Simulation summary

Formula; Space group; Method; Atomic volume [A^3/atom]; expt.
calcium fluoride; P42/mnm; r²SCAN; 16; CaF2 (Fm-3m): volume 13.59 Å³/atom (diffraction)
cesium barium aluminum fluoride (CsBaAlF6); F-43m; HSE06; 17; -
Sr-Ca-Ga compound SrCaGa4; P-6m2; r²SCAN; 23; -
rubidium yttrium beryllium fluoride (RbYBeF6); P21/m; r²SCAN; 14; -
FeCo2P; I-4; r²SCAN; 11; -
K2TlBiF6; P21; r2SCAN+rVV10; 19; -
thallium vanadium oxide (TlV2O5); P4/n; r²SCAN; 17; -
magnesium hafnium nitride (MgHfN2); I41/amd; r2SCAN+rVV10; 11; -
Mo3Se2I2; P1; r²SCAN; 25; -
CsAuTe; Pmma; r2SCAN+rVV10; 39; volume 39.55 Å³/atom (diffraction)
copper titanium fluoride (Cu2TiF7); P21; r2SCAN+U; 13; -
scandium thorium tin oxide (Sc2Th2Sn2O3); I4/mmm; r²SCAN; 20; -
HgK2GeO4; I-4; r2SCANh; 17; -
potassium nickel phosphide (K2NiP2); Cmcm; r2SCAN+rVV10; 24; volume 24.76 Å³/atom (diffraction)
scandium gold silicide (ScAuSi); P-6m2; GGA-PBE; 18; volume 17.42 Å³/atom (diffraction)
Si2H5Cl; Cmc21; r2SCAN+D4; 17; -
Ni3Bi2S2; I213; r²SCAN; 18; Ni3Bi2S2 (C2/m): volume 18.28 Å³/atom (diffraction)
rubidium copper cobalt fluoride (RbCuCoF7); Imma; r2SCAN+U; 14; -
francium cesium chloride (FrCs3Cl4); Im-3m; r2SCAN+rVV10; 35; -
zinc manganese telluride (ZnMn2Te4); Fd-3m; r²SCAN; 27; -
MnZnNCl; P3m1; r2SCAN+rVV10; 16; -
BeInAlTe4; I-4; r2SCAN+rVV10; 30; -
CdGaAlS4; I-4; HSEsol; 22; -
copper cobalt fluoride (CuCoF6); P21/c; r²SCAN; 12; -